Computed values

compound  symmetry  case  functional  volume [Å³ per atom]  measured
Bi₁₄O₂₄S  Cm  -  DFT-HSE06  17.1  -
Sc₃SiN₂  P6₃/mmc  -  r²SCAN+rVV10  13.7  -
CaGe₃O₄  P6̄2c  -  DFT-r2SCAN  14.6  -
Bi₃TeO₉B  P6₃  -  DFT-r2SCAN  14.1  volume = 13.97 Å³/atom (293 K, diffraction)
Hf₅MgN₆  C2/m  -  DFT-r2SCAN  11.4  -
Pt4Zn3Ga  I4/mmm  -  DFT-r2SCAN  14.3  -
ZnRuB  Fddd  -  r²SCAN+rVV10  12.1  -
ScNdGe  I4/mmm  -  DFT-r2SCAN  24.8  -
MgKAsO₄  Pc  without spin polarization  DFT-r2SCAN  16.0  -
SnNi₄Sc  F4̄3m  -  DFT-r2SCAN  13.3  volume = 13.67 Å³/atom (diffraction)
LiVMoO6  P21/m  -  DFT-HSE06  11.8  -
AlSbO₃  R3̄  -  optB86b-vdW  14.1  -
Al₁₆Ga₈In₇CoO₄₈  C2  -  r²SCANh  11.4  -
K3In2Te4  P1  -  r²SCAN+rVV10  39.7  -
MoSn₁₅Ni₁₆O₄₈  P1  -  r²SCAN+U  11.1  -
CrGeSbO₆  P4₂nm  -  r²SCAN+U+rVV10  10.2  -
Sn₂La₉SrO₁₈  P3̄  -  DFT-HSE06  17.4  -
KCuSe4  P212121  -  r²SCAN+rVV10  25.1  -
K2NiF4-type ZrBa₂O₄  -  -  DFT-HSE06  16.8  volume = 17.16 Å³/atom (diffraction)
BaCu  P63/mmc  -  optB86b-vdW  34.2  -
CdBeO2  I-42d  -  r²SCANh  10.3  -
Hf4Rh5Ir  C2/m  -  DFT-r2SCAN  16.4  -
Ce₇O₁₂  R3̄  -  DFT-r2SCAN  15.6  volume = 15.64 Å³/atom (diffraction)
Ir₃Ge₄  Pnma  -  DFT-r2SCAN  16.0  -